Calculated properties

SnGe2Si3N8 in C2 | PET-OMat-S (machine-learned potential) | bulk modulus: 200 GPa
titanium tantalum oxide TiTaO4 in R-3m | CHGNet 0.3.0 (machine-learned potential) | bulk modulus: 255 GPa
cubic perovskite SrNbO3 in Pm-3m, -2.4% equibiaxial strain in (001) | WC (remark: doubtful: it includes the strain energy of another functional's geometry) | energy difference ΔE with respect to the unstrained lattice: 3.563 meV/atom
TiW6 in Fmmm, +1.2% biaxial strain in the (001) plane | PBEsol | theoretical VBM–CBM gap: 0.00 eV
Na2LiSbO4 in P-6m2, +1% equibiaxial strain in (0001) | PBEsol | a-axis length: 3.638 Å | unit-cell parameter c: 9.151 Å | density: 3.779 g/cm³ | mean NN distance: 2.076 Å | minimum distance from Sb to its nearest neighbors: 1.872 Å | longest Sb bond length in the first coordination shell: 2.100 Å
intermetallic MoPt in P-3m1 | SevenNet-l3i5 (machine-learned potential) | enthalpy of formation: 0.05 eV/atom
B1 aluminum nitride, uniaxially strained by +1% along [111] | PBE+D3 (remark: without LO-TO splitting) | highest-frequency Γ mode without LO–TO splitting: 454 cm-1 [observed: AlN (F-43m): highest zone-centre phonon 646 cm⁻¹ (film, infrared spectroscopic ellipsometry)]
Mo2GaC MAX phase in P63/mmc, +2.4% biaxial strain in the (0001) plane | r2SCAN+rVV10 | DOS within ~0.2 eV of E_F: 0.530 states/eV per atom
SbVTe4, sheet, +1.5% uniaxial strain in its plane, at right angles to a shortest lattice vector | PBE (remark: doubtful) | energy difference ΔE with respect to the unstrained lattice: 1.488 meV/atom
GeSiC2 in P-4m2 | PBE+D3 | mean atomic volume: 11.3 Å³/atom
manganese platinum arsenide MnPtAs in F-43m | PBE | net magnetization: 1.33 Bohr magnetons per atom
tantalum niobium nitride TaNbN2 in Imm2 | PBE | polycrystalline shear wave velocity: 4.601 km/s | Debye temperature from elastic constants: 681.2 K